Computed values

Crystal	Symmetry	System	Method	Calculated VBM–CBM gap [eV]	measured
Co₂CuAl₃	P4/mmm	(110)-oriented surface, film 4.0 angstroms in thickness	HSE06	0.00	-
CuPdAu₇	P312	-	PBEsol	0.00	-
BaRh₂F₁₂	P-1	-	r²SCAN+D3(BJ)	0.28	-
FeCo3Pd3	Imm2	(100) surface, 5.3 Å film	LDA	0.00	-
BeZnTe₂	-	film with its surfaces parallel to the (010) planes, ~8 Å thick ({11-20} of the parent hexagonal lattice), outermost Te replaced by S	HISS	3.57	-
Rb₂LiCrI₆	P-3m1	(10-10)-oriented surface, film 20.5 angstroms in thickness	HSE06	2.00	-
FeAsSe	P2₁/c	(001)-oriented surface, film 10.8 angstroms in thickness	LDA	0.00	bulk FeAsSe (P21/c): band gap = 0.6 eV (Arrhenius slope of resistivity)
RbMnVCl₆	P312	(11-20)-oriented surface, film 12.6 angstroms in thickness	PBEsol	0.00	-
Ti2In5	P4/mbm	(100) surface, 5.0 Å film	r2SCAN	0.00	bulk Ti2In5 (P4/mbm): band gap = 0 eV (metallic, no gap)
Hf₄AuS₈	F-43m	(001)-oriented surface, film 10.4 angstroms in thickness	PBEsol	0.00	-
La5CS4	I4/m	(110) surface, 12.9 Å film	PBEsol	0.00	-
Mg₂RuGa	P6₃/mmc	(10-10)-oriented surface, film 14.9 angstroms in thickness	optB88-vdW	0.00	-
Ni₁₀Si₂SeS₃	Amm2	-	r²SCAN+D3(BJ)	0.00	-
BaPtAl2	Cmcm	-	rMS-RPBEl	0.00	-
HfTiNi2	R-3m	(11-20) surface, 6.2 Å film	HSE06	0.00	-
Ta₃Mo	Immm	(010)-oriented surface, film 4.6 angstroms in thickness	r²SCAN+SOC	0.00	-